Calculated properties

- cubic SrTiO3 [#221], +2.25% strain applied along the [111] axis: DFT-PBEsol energy relative to the unstrained structure 4.887 meV/atom, tension-positive uniaxial stress 6.114 GPa
- BaSrCa2Sn2 [Pmn21]: DFT (LDA) (remark: doubtful: the gap is so narrow that the bands may be inverted) hole eff. mass (directional harmonic avg.) 0.360 m0
- Mg3Pb2SiCl18, sheet: DFT (r2SCAN) ionization energy 8.29 eV
- 4H-SnS2 [#186]: DFT (LDA) calculated band gap 0.84 eV; vs lab value: band gap 2.22 eV (4-layer polytype, optical absorption)
- Pb2ZrTiO6 [Amm2], -1% uniaxial strain along [100]: DFT (LDA) (remark: doubtful) electron effective mass 0.46 m0
- AuNiBi2 [#164]: DFT-PBE ρ_calc 12.09 g/cm^3, average nearest-neighbor distance ⟨dNN⟩ 2.773 angstrom, a 4.410 angstrom, c-axis lattice parameter 5.495 angstrom, mean bond length between the Au site and its 8 nearest neighbours 2.937 angstrom
- Ti2NiSi6 [Immm]: DFT-PBEsol density of states within about 0.2 eV of the Fermi energy 0.572 states/eV per atom
- wurtzite AlP [P63mc]: DFT (r2SCAN) ρ_calc 2.348 g/cm^3, average nearest-neighbor distance ⟨dNN⟩ 2.367 angstrom, a 3.862 angstrom, c-axis lattice parameter 6.346 angstrom, mean bond length between the P site and its 4 nearest neighbours 2.370 angstrom; vs lab value: AlP (zincblende, F-43m): density 2.42 g/cm³ (298 K)
- NiSi2 [#225]: SevenNet-l3i5 (machine-learned potential) Voigt–Reuss–Hill shear modulus 17.16 GPa, Young's modulus E in the Hill approximation 49.65 GPa, second-order elastic constant C11 169.8 GPa, second-order elastic constant C12 147.6 GPa, second-order elastic constant C44 22.98 GPa
- ilmenite-type CaSnO3, at 3 GPa: DFT-PBEsol volume per atom 13.1 Å³/atom; vs lab value: CaSnO3 (R-3) at ambient pressure: volume 13.29 Å³/atom (diffraction)
- BaCaC2O6 [#166]: HSE06@PBE calculated min. direct gap 6.108 eV
- AlTaP2Cl2 [#10]: DFT-PBEsol ρ_calc 5.152 g/cm^3, average nearest-neighbor distance ⟨dNN⟩ 2.335 angstrom, a 5.307 angstrom, b-axis lattice constant 3.328 angstrom, c-axis lattice parameter 6.512 angstrom, ∠(a, c) of the conventional cell 107.2 deg